PET-OMat-S (machine-learned potential) gives Ni4GeSi3 [Pm] a volume of 12.5 Å³ per atom.
PBEsol predicts that In4N12ScY7 [I4/mmm] has a volume of 13.6 Å³ per atom.
SevenNet-0+D3(BJ) (machine-learned potential) predicts that SnSiO4 [Cmmm] has a volume of 10.1 Å³ per atom.
PBE predicts that ordered In0.4Ga0.2Al0.4Sb [Imm2] has a volume of 32.5 Å³ per atom.
PBEsol gives FeLa2O6Sc [R-3] (remark: not the ground state; doubtful) a volume of 12.5 Å³ per atom.
r2SCAN gives NiRuSi2 [Pmn2_1] a volume of 12.8 Å³ per atom.
MACE-MPA-0 (machine-learned potential) predicts that CoRu3Si8 [Pm-3m] has a volume of 14.6 Å³ per atom.
MEAM (force field) predicts that Co2Pd [P6_3/mmc] has a volume of 13.0 Å³ per atom.
Experimentally, Ag3AsS4 (Pmn21) has a volume of 22.33 Å³/atom (diffraction). MACE-MPA-0 (machine-learned potential) gives Ag3AsS4 [Pmn21] a volume of 23.4 Å³ per atom.
PBE predicts that CsLaNF [R3m] has a volume of 23.1 Å³ per atom.
Experiment gives O2Ti (P42/mnm) a volume of 10.38 Å³/atom (diffraction). PET-OMat-S+D3(BJ) (machine-learned potential) predicts that O2Ti-II has a volume of 10.3 Å³ per atom.
r2SCAN gives PbSiSn2 [P2_1/m] a volume of 32.5 Å³ per atom.
PBEsol predicts that ordered TiSi0.5Ge0.5 [P-6m2] has a volume of 16.9 Å³ per atom.
PET-OMAD-S (machine-learned potential) predicts that ordered Sn0.25Ge0.125Si0.625 [Cm] has a volume of 23.6 Å³ per atom.
PET-OMAD-S (machine-learned potential) gives AlNaSSe [R3m] a volume of 19.2 Å³ per atom.
LDA gives CoAuCuIn [F-43m] a volume of 14.1 Å³ per atom.
When CuZn (Pm-3m) is measured, the volume is 12.77 Å³/atom (diffraction). MACE-MPA-0 (machine-learned potential) predicts that B2 CuZn has a volume of 13.0 Å³ per atom.
PET-OMAD-S (machine-learned potential) gives ordered BiSeI0.5Br0.5 [Pmn2_1] a volume of 30.8 Å³ per atom.
PET-OMat-S (machine-learned potential) predicts that ordered Sc0.6In0.2Al0.2N [I4mm] has a volume of 11.4 Å³ per atom.
r2SCAN gives HfO4Sn [P-42_1m] a volume of 12.3 Å³ per atom.
r2SCAN gives Ga2PSb [Pmc21] a volume of 24.2 Å³ per atom.
r2SCAN predicts that Br3Ca2PSn [P4/mmm] has a volume of 29.6 Å³ per atom.
MACE-MPA-0 (machine-learned potential) predicts that Y2PCl3 [P4/mmm] has a volume of 27.8 Å³ per atom.
PBEsol predicts that wurtzite AlP [P63mc] has a volume of 20.5 Å³ per atom.
rigid-ion Morse (force field) predicts that Zr2SnSiO8 [I-4m2] has a volume of 12.2 Å³ per atom.
MACE-MPA-0 (machine-learned potential) predicts that Al5Mg [C2/m] has a volume of 17.3 Å³ per atom.
SevenNet-l3i5 (machine-learned potential) gives F2H2K2Mg [I4/mmm] a volume of 16.8 Å³ per atom.
Experiment gives SrCl2 (Fm-3m) a volume of 28.30 Å³/atom (diffraction). PET-OMat-S (machine-learned potential) gives fluorite-type SrCl2 [Fm-3m] a volume of 29.1 Å³ per atom.
As measured, AgInS2 (I-42d) has a volume of 24.16 Å³/atom (diffraction). MACE-MPA-0+D3(BJ) (machine-learned potential) predicts that chalcopyrite AgInS2 [I-42d] has a volume of 24.4 Å³ per atom.
Measurements on Ni2Si (Pnma) find a volume of 10.87 Å³/atom (diffraction). PET-OMat-S (machine-learned potential) gives Ni2Si [Pnma] a volume of 11.0 Å³ per atom.
In experiments on PdZn (P4/mmm), the volume is 14.06 Å³/atom (diffraction). PET-MAD-S 1.6 (machine-learned potential) gives L10 PdZn a volume of 13.9 Å³ per atom.
When SiSr2 (Pnma) is measured, the volume is 33.35 Å³/atom (diffraction). PET-MAD-S 1.6 (machine-learned potential) predicts that orthorhombic SiSr2 has a volume of 33.4 Å³ per atom.